First-principles data

rock-salt sodium iodide / DFT (LDA) / theoretical electronic band gap 3.61 eV [observed: band gap = 5.9 eV]
RbLiSe (P4/nmm) / PBEsol0 / theoretical electronic band gap 4.04 eV
trigonal barium cadmium phosphide BaCd₂P₂ (P-3m1) / TASK / theoretical electronic band gap 1.61 eV [observed: band gap = 1.46 eV (powder, photoluminescence)]
InGaN2 (R-3m), +3% uniaxial strain along [0001] / DFT-PBEsol / theoretical electronic band gap 0.36 eV [observed: In0.5Ga0.5N (alloy, wurtzite, P63mc): band gap = 1.75 eV (film, 295 K, optical absorption)]
trigonal barium magnesium phosphide BaMg₂P₂ (P-3m1) / mBJ / theoretical electronic band gap 1.84 eV
marcasite-type FeSe2 (Pnnm), +2% uniaxial strain along [001], other dimensions held / HSEsol / theoretical electronic band gap 1.53 eV [observed: unstrained FeSe2 (Pnnm): band gap = 0.9 eV]
potassium chloride / PBE0@PBE / theoretical electronic band gap 7.32 eV [observed: band gap = 8.4 eV (rocksalt)]
Ni3CdN (Pm-3m) / r²SCAN+rVV10 / theoretical electronic band gap 0.00 eV
rhombohedral ordered In₀.₂₅Al₀.₇₅P (R3m) / B3LYP / theoretical electronic band gap 2.48 eV
carobbiite (potassium fluoride), at 5 GPa / DFT-HSE06 / theoretical electronic band gap 9.05 eV [observed: KF (rocksalt, Fm-3m) at ambient pressure: band gap = 10.7 eV]
zinc-blende ZnS (F-43m), at 7.5 GPa / GW (G0W0 from PBE) / theoretical electronic band gap 3.77 eV [observed: ZnS (zincblende, F-43m) at ambient pressure: band gap = 3.68 eV (300 K)]
rhombohedral AlBP₂ (R3m), +2% uniaxial strain along [11-20] / DFT-HSE06 / theoretical electronic band gap 1.09 eV
CuAu-ordered InGaP2 (P-4m2), +3% biaxial strain in the (001) plane, other dimensions held / LAK / theoretical electronic band gap 1.26 eV [observed: unstrained InGaP2 (alloy, F-43m): band gap = 1.9 eV (295 K)]
rhombohedral sodium indate (R-3m) / mBJ / theoretical electronic band gap 4.27 eV [observed: band gap = 3.9 eV (powder)]
WC-type molybdenum phosphide / vdW-DF / theoretical electronic band gap 0.00 eV [observed: band gap = 0 eV (a metal, no gap)]
trigonal Ta₂NbCN₂ (P3m1) / DFT (LDA) / theoretical electronic band gap 0.00 eV